r2SCAN gives ordered Sc0.25Al0.75N (Cm) a shear modulus of 90 GPa and a Young's modulus of 233 GPa. HSE06 predicts that Ta16Mg7SbO48 (Fmmm) has a net magnetization of 0.0 Bohr magnetons per atom. HSEsol gives Al4In4Cu8SbTe15 (P1) a net magnetization of 0.0 Bohr magnetons per atom. r2SCANh predicts that TlY7Ta24N48 (Cm) has a calculated energy gap of 1.5 eV. r2SCAN predicts that YAl (Pm-3m) has a formation enthalpy of -0.4 eV per atom. When Ag2GeS3 (Cmc21) is measured, the band gap is 1.98 eV (optical absorption edge). HSE06 predicts that Ag2GeS3 (Cmc21) has a calculated energy gap of 1.6 eV. r2SCAN predicts that the (021) surface of HfTa3C4 (Cmmm) has a workfunction of 3.4 eV. r2SCAN gives HfAl31O48 (R3) an incompressibility of 252 GPa. the study of adsorption in HSE06+D4 (starting from r2SCAN+rVV10's structures) predicts that the (110) surface of Ag2HgGeSe4 (I-42m) (slab: large) has an E_ads of CO (HSE06+D4) of -0.53 eV. r2SCAN gives RuHfSb (F-43m) a net magnetization of 0.0 Bohr magnetons per atom. r2SCAN+rVV10 gives Zn3Rh2Sm (P6/mmm) a mass density of 9.22 g/cm³, an E_compound − E_competing phases of -1 meV atom⁻¹ and an electronic density of states at the Fermi level N(E_F) of 0.53 per eV per atom. In the lab, Sr4PtO6 (R-3c) shows a volume of 14.81 Å³/atom (diffraction). r2SCAN, at 300 K with vibrations gives Sr4PtO6 (R-3c) a mean atomic volume at T = 300 K (r²SCAN, lattice vibrations included) of 15.06 Å³ per atom. r2SCAN gives the (10-10) surface of In3MgTm5 (P6_3/mcm) a non-dissociative H2O adsorption energy with the r2SCAN functional of -1.03 eV. r2SCAN gives VSi23O48 (C2) an incompressibility of 37 GPa. r2SCAN+rVV10 gives GaLa (C2/m) a shear modulus of 20 GPa and a Young's modulus of 50 GPa. HSE06 gives Lu17PtAl6O36 (P1) a calculated energy gap of 2.6 eV. r2SCAN gives Ir2MnTi (P4/mmm) a mass density of 14.15 g/cm³, an E_compound − E_competing phases of -57 meV atom⁻¹, an E_coh per atom of 6.30 eV per atom and an electronic density of states at the Fermi level N(E_F) of 0.31 per eV per atom. HSE06 predicts that Sn2ZrO6 (Pbcn) has a calculated lowest direct bandgap of 4.33 eV and a calculated E_g (with SOC) of 4.33 eV. Experiment gives Zn4CsAs3 (P4/mmm) a volume of 23.08 Å³/atom (200 K, diffraction). r2SCAN predicts that Zn4CsAs3 (P4/mmm) has a V/N of 23 Å³ per atom. r2SCAN+rVV10 predicts that the (11-20) surface of InLuO3 (P6_3cm) has an electron affinity (semilocal DFT) of 3.69 eV and an ionization energy (IE) calculated with a semilocal XC functional of 5.95 eV. r2SCAN predicts that MnCrB2 (Amm2) has an elongation of the equilibrium crystal shape of 1.02, a Wulff shape flatness of 1.025, a weighted surface energy γ̄ (Wulff shape) of 2.81 J m⁻², a formation energy E_f of 5 nm NPs of -0.244 eV per atom and a sphericity of the Wulff shape of 0.92. PBEsol predicts that CuCoZr4 (P4/mcc) (compare: mixture) has a volume V from the PBE functional revised for solids (PBEsol) of 18.03 Å³ per atom, an E_f (PBEsol) of -0.218 eV per atom and a largest atomic magnetic moment calculated with the PBEsol functional of 0.00 μB. As measured, CuAl2O4 (Fd-3m) has a formation enthalpy of -1823 kJ/mol (298 K). r2SCAN+U predicts that copper aluminate (I4_1/amd) has a formation enthalpy of -2.6 eV per atom. r2SCAN predicts that AlAg2Pd2 (I4/mmm) has an incompressibility of 135 GPa. r2SCAN gives NiCo3Zr4 (Im-3m) a mass density of 7.57 g/cm³, an E_compound − E_competing phases of 45 meV atom⁻¹, an E_coh per atom of 5.51 eV per atom and an electronic density of states at the Fermi level N(E_F) of 0.63 per eV per atom. r2SCAN predicts that Mn2LaPN (Cmcm) has an incompressibility of 108 GPa. r2SCAN predicts that the (011) surface of AuNaGe (Imm2) (remark: on the NaAu side of (011), next to Au) has a r²SCAN barrier height E_b for dissociative chemisorption of gaseous H2 of 0.844 eV and a H2 dissociation TS energy (r2SCAN) of 0.84 eV. r2SCAN predicts that Ag2Mg2Li (Cmcm) has a net magnetization of 0.0 Bohr magnetons per atom. HSE06 predicts that ordered Ba0.2Sr0.8O (C2/m) has a calculated energy gap of 4.4 eV. the study of a defect (r2SCAN, against HSE06's band edges) gives a vanadium atom occupying a germanium lattice site in Cu2GeO3 (Cc) a ΔE_f of the defect at midgap under optimal growth conditions for its formation of -0.28 eV and a defect formation energy at mid-gap on the lowest-energy site under the most favorable growth conditions of -0.28 eV. r2SCAN predicts that the (101) surface of SnCoSc (Pnma) (remark: on (101), O next to Sc, H to Co and Sc) has a dissociation barrier of adsorbed H2O (r2SCAN) of 0.33 eV and a H2O dissociation TS energy (r2SCAN) of -0.645 eV. r2SCAN+rVV10 predicts that Sc5Se7 (P-1) has a net magnetization of 0.0 Bohr magnetons per atom.